| Crystal | Symmetry | System | Functional | Remark | Result | experimental value |
|---|---|---|---|---|---|---|
| ZnN6 | C2, No. 5 | - | PET-MAD-S 1.6+D3(BJ) (machine-learned potential) | - | bulk modulus B 21 GPa | - |
| tetragonal Cu2CdGeSe4 | - | biaxial ε_∥ = -3%, (100) plane | SOGGA | - | calculated band-gap energy 0.00 eV | unstrained Cu2CdGeSe4 (tetragonal stannite, I-42m): band gap 1.2 eV (single crystal, 300 K, optical absorption) |
| Nb7Ni | Im-3m | on the lattice of V7Ni | DFT (PBEsol) | - | largest atomic spin magnetic moment 0.000 μ_B; Poisson's ratio (Voigt–Reuss–Hill average) 0.359; longitudinal sound speed in the polycrystalline material 7.650 km s⁻¹; shear sound speed (polycrystalline) 3.589 km s⁻¹; Debye temperature from elastic constants 518.2 K | - |
| InSb3STe5 | Cm, No. 8 | - | DD-r2SCANH | - | calculated band-gap energy 0.54 eV | - |
| BaPbPCl | R3m, No. 160 | - | PET-MAD-S 1.6 (machine-learned potential) | without LO-TO splitting | highest phonon wavenumber at q = 0 (without LO–TO splitting) 251 cm-1 | - |
| Bi2Sb2Se3Te3 | Imm2, No. 44 | - | OFR2 | - | density of electronic states g(E) within roughly 0.2 eV on either side of the Fermi level 0.598 states/eV per atom | - |
| Hf5Al3 | I4/mcm | - | PET-OMat-S (machine-learned potential) | - | E_f -0.29 eV atom⁻¹ | - |
| Cs2Zn2SbP | Pmma, No. 51 | - | DFT (r2SCAN) | - | E − E(P-6m2 order, 0% unlike pairs) -39.21 meV atom⁻¹ | - |
| Ta3Rh5 | Cmmm, No. 65 | biaxial ε_∥ = -2.4%, (010) plane | DFT (PBEsol) | - | density of electronic states g(E) within roughly 0.2 eV on either side of the Fermi level 0.810 states/eV per atom; energy relative to the unstrained structure 22.98 meV atom⁻¹; mean in-plane stress σ_∥ (positive = tensile) -10.46 GPa | - |
| YCoAl2 | Cmcm, No. 63 | - | DFT (PBEsol) | - | bulk modulus B 96 GPa | - |
| Al7P2BiSb4 | R3m, No. 160 | - | DFT (r2SCAN) | doubtful: the gap is so narrow that the bands may be inverted | hole effective mass (harmonic mean over directions) 0.204 mₑ | - |
| Hg4S2SeTe | P3m1, No. 156 | - | PBEsol+D3 | doubtful: it includes the strain energy of another functional's geometry | E_f -0.15 eV atom⁻¹ | - |
| C4H12As10S8 | P-1, No. 2 | external pressure of 2 GPa | vdW-DF | - | calculated direct band gap 1.553 eV | - |
| ordered GaTe0.5S0.5 | P4/mmm, No. 123 | - | DFT (PBEsol) | - | bulk modulus B 65 GPa | - |
| ordered Cd0.4Hg0.6Te | R3m, No. 160 | - | hybrid DFT (HSE06) | doubtful: differences from other cells or methods may come from unequal k-meshes, smearings or other settings | calculated band-gap energy 0.39 eV | - |
| ordered Ti1.5Hf1.5C2 | P3m1, No. 156 | - | optPBE-vdW | - | density of electronic states g(E) within roughly 0.2 eV on either side of the Fermi level 0.468 states/eV per atom | - |